Simulation summary

Formula	Space group	Method	Remark	Result	measured
cadmium mercury zinc telluride Cd2HgZnTe4	P3m1	PBE	-	G_VRH 14.09 GPa; VRH-averaged elastic modulus E 37.42 GPa; elastic tensor component C11 55.02 GPa; elastic tensor component C12 28.43 GPa; elastic tensor component C13 22.65 GPa	-
L12 MnZn3	Pm-3m	SevenNet-l3i5 (machine-learned potential)	not the ground state	G_VRH 24.90 GPa; VRH-averaged elastic modulus E 69.01 GPa; elastic tensor component C11 115.1 GPa; elastic tensor component C12 93.42 GPa; elastic tensor component C44 43.03 GPa; ν_H 0.386	-
tungsten oxide WO3	P4/nmm	PBEsol	-	G_VRH 101.1 GPa; VRH-averaged elastic modulus E 257.1 GPa; elastic tensor component C11 352.4 GPa; elastic tensor component C12 209.1 GPa; elastic tensor component C13 97.16 GPa	-
Fe	Fm-3m	MACE-MPA-0 (machine-learned potential)	-	G_VRH 75.61 GPa; VRH-averaged elastic modulus E 162.4 GPa; elastic tensor component C11 113.9 GPa; elastic tensor component C12 38.35 GPa; elastic tensor component C44 120.0 GPa; ν_H 0.074	Fe (Im-3m): Poisson's ratio 0.29 (polycrystal, 295 K); Fe (α bcc, Im-3m): shear modulus 82 GPa; Fe (α, Im-3m): Young's modulus 200 GPa
h-BN	P63/mmc	LDA	-	G_VRH 95.13 GPa; VRH-averaged elastic modulus E 232.2 GPa; elastic tensor component C11 904.1 GPa; elastic tensor component C12 206.9 GPa; elastic tensor component C13 -2.39 GPa	Young's modulus 85.495 GPa (hexagonal, ceramic, 298 K, hot-pressed, parallel to pressing), C11 811 GPa (hexagonal layered, inelastic x-ray scattering), C12 169 GPa (single crystal, 300 K); BN (cubic, F-43m): shear modulus 409 GPa (isotropic average)
titanium molybdenum sulfide TiMoS4	P-6m2	GFN1-xTB (tight binding)	doubtful: it relaxed to a cell whose proportions differ from the given one's by over 8%	G_VRH 18.53 GPa; VRH-averaged elastic modulus E 49.92 GPa; elastic tensor component C11 138.9 GPa; elastic tensor component C12 49.66 GPa; elastic tensor component C13 15.27 GPa	-
HgZnS2	R3m	PBE+D3(BJ)	-	G_VRH 20.73 GPa; VRH-averaged elastic modulus E 56.15 GPa; elastic tensor component C11 92.00 GPa; elastic tensor component C12 46.20 GPa; elastic tensor component C13 46.75 GPa	-
kappa-Co3AlC	Pm-3m	SevenNet-0 (machine-learned potential)	-	G_VRH 80.94 GPa; VRH-averaged elastic modulus E 216.9 GPa; elastic tensor component C11 354.9 GPa; elastic tensor component C12 161.8 GPa; elastic tensor component C44 71.95 GPa; ν_H 0.340	-
trigonal Te	-	PET-OMat-S (machine-learned potential)	doubtful: it relaxed to a cell whose proportions differ from the given one's by over 8%	G_VRH 11.54 GPa; VRH-averaged elastic modulus E 29.87 GPa; elastic tensor component C11 32.16 GPa; elastic tensor component C12 15.20 GPa; elastic tensor component C13 20.45 GPa; elastic tensor component C33 49.19 GPa	shear modulus 15.7 GPa (A8), Young's modulus 42 GPa (hexagonal), C11 32.6 GPa (at room temperature, on a single crystal), C12 9.1 GPa (single crystal), C13 24.9 GPa (trigonal, single crystal, constant electric field), C33 72.2 GPa (trigonal, adiabatic)
vanadium nickel silicide VNiSi	F-43m	SevenNet-l3i5 (machine-learned potential)	-	G_VRH 50.52 GPa; VRH-averaged elastic modulus E 142.5 GPa; elastic tensor component C11 318.3 GPa; elastic tensor component C12 239.0 GPa; elastic tensor component C44 59.43 GPa	-
B4P2AsSb	R3m	GFN1-xTB (tight binding)	-	G_VRH 115.6 GPa; VRH-averaged elastic modulus E 275.6 GPa; elastic tensor component C11 318.4 GPa; elastic tensor component C12 68.70 GPa; elastic tensor component C13 58.02 GPa; elastic tensor component C33 337.7 GPa	-
Ag-Cu-Pd-Sn compound Ag3CuPd2Sn2	Pm	PET-OMat-S (machine-learned potential)	-	G_VRH 19.88 GPa; VRH-averaged elastic modulus E 55.99 GPa; ν_H 0.408; longitudinal wave speed c_L in a polycrystal 3.581 km s⁻¹; S-wave velocity of the polycrystalline material 1.413 km s⁻¹; θ_D from elastic constants 183.8 K	-
TaMo5N6	P-6m2	PET-OMat-S (machine-learned potential)	-	G_VRH 148.4 GPa; VRH-averaged elastic modulus E 389.8 GPa; elastic tensor component C11 553.6 GPa; elastic tensor component C12 202.6 GPa; elastic tensor component C13 252.1 GPa; elastic tensor component C33 622.3 GPa	-
Li2NbAsO6	R3	MACE-MPA-0 (machine-learned potential)	-	G_VRH 30.62 GPa; VRH-averaged elastic modulus E 80.78 GPa; elastic tensor component C11 196.4 GPa; elastic tensor component C12 90.81 GPa; elastic tensor component C13 16.25 GPa; elastic tensor component C33 99.66 GPa	-
Hg4SeTe3	P3m1	PET-OMAD-S (machine-learned potential)	-	G_VRH 12.08 GPa; VRH-averaged elastic modulus E 33.08 GPa; elastic tensor component C11 59.74 GPa; elastic tensor component C12 40.03 GPa; elastic tensor component C13 25.75 GPa; elastic tensor component C33 75.90 GPa	-
cubic CsSnBr3	Pm-3m	PET-OMat-S (machine-learned potential)	-	G_VRH 8.39 GPa; VRH-averaged elastic modulus E 21.96 GPa; elastic tensor component C11 43.66 GPa; elastic tensor component C12 6.95 GPa; elastic tensor component C44 4.66 GPa; ν_H 0.309	-